Calculated properties

a (101̄1)-oriented rhombohedral Sn₃Co₂Te₃ surface (R3̄) was studied in DFT-r2SCAN (remark: on (10−11), next to Co and Te), where its Ea(H₂(g) dissociative adsorption, r2SCAN) equals 0.06 eV, its r2SCAN activation energy for dissociation of adsorbed H₂ equals 0.65 eV, its TS energy for H₂ bond scission calculated with the r2SCAN meta-GGA equals 0.06 eV and its H₂ dissociated-state energy with the fragments next to each other (r2SCAN meta-GGA) equals -0.25 eV. orthorhombic Cd(HF)F₂·H₂O (Cmc2₁) was studied in HSE06+D3, where its computed electronic band gap equals 5.78 eV. Within DFT-r2SCAN, cubic Sn₄CuPd₃Zr₄ (P4̄3m) is found to have a bulk elastic modulus of 125 GPa. Within DFT-HSE06, PbZnO2 (P63mc) is found to have a computed electronic band gap of 3.67 eV. a (0001)-oriented rhombohedral NbAgO₃ surface (R3̄) (against: water) was studied in r2SCAN+rVV10, where its ionization potential (semilocal DFT) equals 5.47 eV and its electron affinity at the semilocal level equals 2.81 eV. Within DFT-r2SCAN, Sc2Mo3O12 (C2/c) is found to have a volume of 12.1 A^3/atom. a (100)-oriented orthorhombic Na₇O₆P surface (Pna2₁) was studied in DFT-PBEsol, where its specific surface energy equals 0.38 J/m2. a (051)-oriented orthorhombic Ge₂ON₂ surface (Imm2) was studied in r2SCAN+rVV10 (remark: may be polar), where its specific surface energy equals 1.91 J/m2. trigonal Mo₄Ti₃Li₃Si₄N₁₆ (P3m1) was studied in DFT-r2SCAN, where its formation enthalpy equals -1.10 eV per atom. Within DFT-r2SCAN, a hydrogen interstitial in orthorhombic PbPt₂Sb (Pmmn) is found to have a binding energy Eb of one inserted H atom of -0.70 eV, a ΔV on adding one H atom of 9.6 Å³ and a net cell magnetic moment change ΔM for one added H atom of 0.00 Bohr magnetons. Within r2SCAN+rVV10, a neutral O vacancy in MnSn3O8 (Pmmm) (O-rich) is found to have an E_form of 1.82 eV. Within DFT-r2SCAN, Ta3W2Au2 (I4/mmm) is found to have a formation enthalpy of -0.13 eV per atom. rhombohedral AlBiF₆ (R3̄) was studied in DFT-r2SCAN, where its rigidity modulus equals 19 GPa and its modulus of elasticity equals 53 GPa. Within DFT-HSE06, lacunar spinel Nb₄GaSe₈ is found to have a computed electronic band gap of 0.35 eV. In experiments on it, the band gap is 0.12 eV (cubic lacunar spinel (high-temperature phase), single crystal, four-probe dc resistivity). The (101) surface of TaIrGe (Pnma) was studied in DFT-r2SCAN, where its work function equals 4.34 eV. The oxygen self-interstitial in orthorhombic Hf₂CaSiO₇ (Cmcm) was studied in r2SCAN, against HSE06's band edges, where its donor CTL below the CB minimum equals 4.89 eV, its acceptor charge transition level referenced to the VBM equals 2.43 eV and its energy separation between the deepest defect level and the nearest band edge equals 2.59 eV.